{"formula": "ordered W₀.₅Mo₀.₅O₃", "sg": "P2₁/m", "xc": "HSE06@PBE", "calculated energy gap [eV]": 1.77}
{"formula": "SnSSe", "case": "atomically thin sheet, at the lattice parameters of WSSe", "xc": "HSEsol", "calculated energy gap [eV]": 0.00}
{"formula": "HfTiO2S2", "sg": "Cmmm", "case": "at 8 GPa", "xc": "revTPSS", "calculated energy gap [eV]": 0.00}
{"formula": "NdIr₃B₂", "sg": "P6/mmm", "case": "+2.4% uniaxial deformation along [112̄0], cell otherwise fixed", "xc": "LDA", "calculated energy gap [eV]": 0.00}
{"formula": "SnPbSTe", "sg": "R3m", "case": "under an applied pressure of 6 GPa", "xc": "rev-vdW-DF2", "remark": "doubtful: the gap is so narrow that the bands may be crossed or inverted", "calculated energy gap [eV]": 0.11}
{"formula": "CsCl-type RbCl", "case": "ε_biax = -1.2% in the (110) plane", "xc": "GW (G0W0@PBEsol)", "calculated energy gap [eV]": 7.70, "observed": "unstrained RbCl (rocksalt, Fm-3m): band gap = 8.2 eV (80 K, direct, Γ15(3/2)-Γ1 interband threshold, optical absorption)"}
{"formula": "Ba₃HfZr₂O₉", "sg": "Cmmm", "case": "at the lattice parameters of Pb₃HfZr₂O₉", "xc": "LDA", "calculated energy gap [eV]": 3.22}
{"formula": "ordered Sr₀.₅Ba₀.₅ZrO₃", "sg": "P4/mmm", "xc": "LAK", "calculated energy gap [eV]": 3.87}
{"formula": "GeSi₁₁", "sg": "C2", "xc": "HSE06@PBE", "calculated energy gap [eV]": 1.13}
{"formula": "rock-salt LiH", "case": "-3% biaxial strain in (111), no Poisson relaxation", "xc": "GW (G0W0@PBE)", "calculated energy gap [eV]": 4.77}
{"formula": "L10 FeNi", "sg": "P4/mmm", "case": "+2% biaxial strain in the (001) plane, other dimensions held", "xc": "PW91", "calculated energy gap [eV]": 0.00}
{"formula": "Zr₃O", "sg": "R32", "case": "-3% axial strain in the [112̄0] direction", "xc": "vdW-DF-cx", "calculated energy gap [eV]": 0.00}
{"formula": "CsSnCl₃", "sg": "Pm3̄m", "case": "at the lattice parameters of CsSnBr₃", "xc": "WC", "calculated energy gap [eV]": 1.18, "observed": "CsSnCl3 (Pm-3m): optical gap = 2.83 eV (at room temperature, by diffuse reflectance, on a powder)"}
{"formula": "BiAsTe₂", "sg": "P3m1", "xc": "HSE", "remark": "doubtful: the step to a band edge, which was taken from another method's bands, may not hold here", "calculated energy gap [eV]": 0.00}
{"formula": "Zn₂CdS₃", "sg": "Cmc2₁", "xc": "r²SCAN", "calculated energy gap [eV]": 2.28}
{"formula": "CaW₆O₁₈", "sg": "P6/mmm", "xc": "GGA-PBEsol", "calculated energy gap [eV]": 0.00}
{"formula": "SnS", "sg": "Pnma", "xc": "LDA", "calculated energy gap [eV]": 0.62, "observed": "band gap = 1.07 eV"}
{"formula": "ordered PbS₀.₂₅Se₀.₇₅", "sg": "P6̄m2", "xc": "GGA-PBEsol", "calculated energy gap [eV]": 1.03}
{"formula": "Sc₆InN₇", "sg": "Immm", "case": "under an applied pressure of 6 GPa", "xc": "LDA", "calculated energy gap [eV]": 0.18}
{"formula": "Sr2HfZrO6", "sg": "Fm-3m", "xc": "r²SCAN", "calculated energy gap [eV]": 4.11}
{"formula": "ordered WS₁.₅Se₀.₅", "case": "atomically thin sheet, in-plane strain: +4%, biaxial", "xc": "GFN1-xTB (tight binding)", "calculated energy gap [eV]": 1.26}
{"formula": "Fe", "sg": "Im3̄m", "case": "starting from a body-centered cubic lattice", "xc": "WC", "calculated energy gap [eV]": 0.00, "observed": "band gap = 0 eV (a metal, no gap)"}
{"formula": "ordered Hg₂Sn₀.₅Ge₀.₅Se₄", "sg": "C2", "case": "+3.6% axial strain in the [010] direction", "xc": "r²SCAN", "calculated energy gap [eV]": 0.70}
{"formula": "CsCl", "sg": "Pm-3m", "case": "-1.5% biaxial strain in the (110) plane", "xc": "HSE06@PBE", "calculated energy gap [eV]": 6.45, "observed": "unstrained CsCl (CsCl type, Pm-3m): band gap = 8.3 eV (mostly low-temperature values)"}
{"formula": "ZnGeCl₆", "case": "atomically thin sheet, at the lattice parameters of ZnGeBr₆", "xc": "PBE0@PBE", "calculated energy gap [eV]": 4.37}
{"formula": "PtNiGe₂", "sg": "P2₁/m", "xc": "vdW-DF-cx", "calculated energy gap [eV]": 0.00}
{"formula": "SrAl2HfO6", "sg": "P4/mmm", "xc": "HSE06@PBE", "calculated energy gap [eV]": 3.95}
{"formula": "NaLuO₂", "sg": "R3̄m", "xc": "HSE06@PBE", "calculated energy gap [eV]": 5.64}
{"formula": "Sr₂ZrNbO₆", "sg": "P4/mmm", "case": "under an applied pressure of 8 GPa", "xc": "revPBE", "calculated energy gap [eV]": 0.00}
{"formula": "HfSSe", "case": "sheet", "xc": "optB88-vdW", "calculated energy gap [eV]": 0.92}
{"formula": "AuAgAl", "sg": "R3m", "xc": "TPSS", "calculated energy gap [eV]": 0.00}
{"formula": "ordered TaS₀.₅Se₁.₅", "sg": "R3m", "case": "+3% biaxial strain in (0001), no Poisson relaxation", "xc": "PBE+D3(BJ)", "calculated energy gap [eV]": 0.00}